First-principles data

ClHNa2 in R-3m; revTPSS (remark: doubtful); lowest optical phonon at the zone centre (negative if imaginary) -433.6 cm⁻¹
CuNi2O3 in Cmmm; MACE-MPA-0 (machine-learned potential); volume 10 Å³/atom
Ca2ZnBi2 in Ibam; PET-OMat-S (machine-learned potential); lowest optical phonon at the zone centre (negative if imaginary) 42.77 cm⁻¹
ZrTiO4 (zirconium titanate) in Cm, [010] axis strained uniaxially by -1.6%; GLLB-SC; computed band gap 5.5 eV; vs experimental value: unstrained ZrTiO4 (alloy, Pbcn): band gap = 3.65 eV (diffuse reflectance at room temperature)
zinc-blende gallium mononitride; GGA-PBEsol; bulk modulus 188 GPa; vs experimental value: GaN (P63mc): bulk modulus = 210 GPa (isotropic average of measured elastic constants)
AlGa4InN6 in P3m1; PBE0@PBE; computed smallest direct gap 2.697 eV
N6Nb4TaZr in C2/m, at 5 gigapascals; GGA-PBEsol; density of states within about 0.4 eV of the Fermi level 0.320 states/eV per atom
As2B5P2Sb in Imm2; r²SCAN; mean electron effective mass 0.33 m_e